[r2SCAN] tetragonal LaRh₂In₂ (P4/nmm), face: (0 0 1): Wulff-shape surface energy Σγ_hkl A_hkl/ΣA_hkl = 1.04 J m⁻², area fraction of the dominant facet family in the Wulff shape = 32 %, ECS flatness = 1, Wulff shape elongation = 1.08, equilibrium morphology sphericity = 0.97, 5 nm particle formation energy = -0.459 eV per atom
[r2SCANh] pyrophanite (MnTiO₃) (R3̄): magnetic moment = 0.0 μB/atom
[r2SCAN+rVV10] trigonal NaPd₂Te₃ (P3̄m1): heat of formation = -0.5 eV per atom
[r2SCAN] hexagonal BaIr₃Ge₂ (P6/mmm): heat of formation = -0.5 eV per atom
[the study of a defect (r2SCAN, against HSE06's band edges)] beta-CuSCN (P6₃mc), P_{S}: E_f(defect) at EF = (EV + EC)/2 for the most favorable chemical potentials = 1.01 eV
[r2SCAN+rVV10] tetragonal Mn₂Al (I4/mmm): shear modulus μ = 81 GPa, elastic modulus = 188 GPa
[r2SCAN+rVV10] monoclinic Zr₂CoP(100) (P2₁/m): specific surface energy = 2.0 J m⁻²
[r2SCAN+U] brannerite-type ZnV₂O₆: B0 = 62 GPa [observed: bulk modulus 129 GPa (monoclinic ambient phase, 300 K, high-pressure synchrotron powder XRD)]
[HSE06] monoclinic Au₈(AsO₄)₇(PO₄) (C2): heat of formation = -0.8 eV per atom
[r2SCAN+rVV10] tetragonal YZrRu₂(211) (P4/mmm): specific surface energy = 2.4 J m⁻²
[r2SCAN] Nb36MnSi23 (Pmm2), no spin: heat of formation = -0.7 eV per atom
[r2SCAN] monoclinic Y₃Rh₇As₄ (C2/m): mass density = 9.08 g/cm³, energy relative to competing phases = -30 meV per atom, energy of cohesion = 5.41 eV per atom, DOS at the Fermi level = 0.59 per eV per atom
[r2SCAN+U+rVV10] triclinic CuC₂S₂O₆F₆ (P1̄): largest site-resolved magnetic moment = 0.78 Bohr magnetons, saturation magnetisation μ_0M_s = 0.00 T, energy advantage of parallel spin alignment over the best alternative arrangement = -4 meV per magnetic atom
[RPBE] Mg₂Ni₃Si Laves phase(101̄1): adsorption energy of atomic hydrogen at the GGA-RPBE level = -0.59 eV, adsorption energy of atomic sulfur at the GGA-RPBE level = -2.26 eV, hydrogen adsorption energy minus sulfur adsorption energy calculated with the RPBE functional = 1.67 eV
[r2SCAN] BiGaO4 (Cmmm) (remark: with most of the surface rearranged): Wulff shape elongation = 1.15, ECS flatness = 1.248, area fraction of the dominant facet family in the Wulff shape = 74 %, Wulff-shape surface energy Σγ_hkl A_hkl/ΣA_hkl = 0.67 J m⁻², 5 nm particle formation energy = -1.282 eV per atom, equilibrium morphology sphericity = 0.86
[HSE06] trigonal Pt₁₇MoO₃₆ (P3̄m1): calculated energy band gap = 1.8 eV
[HSE06] rhombohedral ZnAlAsSe (R3m): calculated direct gap Eg^dir = 2.43 eV, calculated band gap in the presence of spin-orbit coupling = 2.32 eV
[r2SCAN] monoclinic Zn₃Ga₂Se₆ (C2): B0 = 49 GPa
[RPBE] cubic ordered Hf₀.₇₅Zr₀.₂₅C(100) (Pm3̄m), slab: large: adsorption energy of atomic oxygen at the GGA-RPBE level = 0.05 eV
[PBEsol] tetragonal Sc₂TiPt₃(111) (P4/mmm): specific surface energy = 1.5 J m⁻²
[r2SCAN] ramsdellite TiO₂(001): specific surface energy = 0.6 J m⁻² [observed: TiO2 (rutile, P42/mnm): mean surface energy 2.2 J/m² (anhydrous surface)]
[HSE06] cubic Ca₂AlNbO₆ (Fm3̄m): calculated direct gap Eg^dir = 4.54 eV, calculated band gap in the presence of spin-orbit coupling = 4.50 eV
[HSE06] rhombohedral YCu₃Te₃ (R3̄): calculated energy band gap = 1.2 eV [observed: YCu3Te3 (trigonal, P-3): band gap 0.72 eV (thermal gap from conductivity)]
[r2SCAN+rVV10] LaCoSb2 (P4/nmm), (112) surface: specific surface energy = 1.1 J m⁻²